Calculated properties

r²SCAN+rVV10 predicts that TaTiSi (P-62m) has an average volume per atom of 15.5 Å^3/atom.
r2SCAN gives eta-manganese(II) nitride (I4/mmm, No. 139) ((001) in-plane biaxial strain of +1.5%) an average volume per atom of 10.9 Å^3/atom.
optB86b-vdW gives Rh₂AlSi₂ (P3̄m1, No. 164) an average volume per atom of 14.6 Å^3/atom.
PET-OMat-S (machine-learned potential) predicts that rock-salt niobium monocarbide has an average volume per atom of 11.4 Å^3/atom. Experiment gives NbC (Fm-3m) a volume of 11.16 Å³/atom (diffraction).
PBEsol+D3(BJ) predicts that RbInF₂Cl₂ (P4/mmm, No. 123) has an average volume per atom of 23.4 Å^3/atom.
HSE06 predicts that Zr2InAs (Cm) has an average volume per atom of 22.3 Å^3/atom.
r2SCAN predicts that Ga2AlNP2 (P3m1) (+1% biaxial strain in the (0001) plane) has an average volume per atom of 17.4 Å^3/atom.
PBEsol predicts that In₆AsP₂Sb₃ (C2/m, No. 12) has an average volume per atom of 24.2 Å^3/atom.